- cubic GaAs: PBEsol on HSE06 bands+SOC isotropically averaged electron mobility μe at 300 K 9152 cm² V⁻¹ s⁻¹, electron mobility at 300 K averaged over directions in the strained plane 9152 cm² V⁻¹ s⁻¹, electron drift mobility at 300 K, perpendicular to the strain plane 9152 cm² V⁻¹ s⁻¹, directionally averaged hole mobility at 300 K 401.4 cm² V⁻¹ s⁻¹, 300 K average hole mobility in the plane of the applied strain 401.4 cm² V⁻¹ s⁻¹, 300 K hole mobility in the direction normal to the strained plane 401.4 cm² V⁻¹ s⁻¹; vs experimental value: electron mobility = 0.85 m²/(V s) (zinc blende, 298 K), hole mobility = 400 cm²/(V s) (300 K, handbook's upper value for pure samples)
- zinc-blende BAs, ε_[001] = +2.4%, uniaxial: PBEsol on HSE06 bands+SOC isotropically averaged electron mobility μe at 300 K 1585 cm² V⁻¹ s⁻¹, longitudinal electron mobility (parallel to stress, 300 K) 2208 cm² V⁻¹ s⁻¹, average electron mobility perpendicular to the stress at 300 K 1274 cm² V⁻¹ s⁻¹, directionally averaged hole mobility at 300 K 5120 cm² V⁻¹ s⁻¹, hole mobility along the stress direction at 300 K 5289 cm² V⁻¹ s⁻¹, mean transverse hole mobility μh (⊥ loading axis, T = 300 K) 5035 cm² V⁻¹ s⁻¹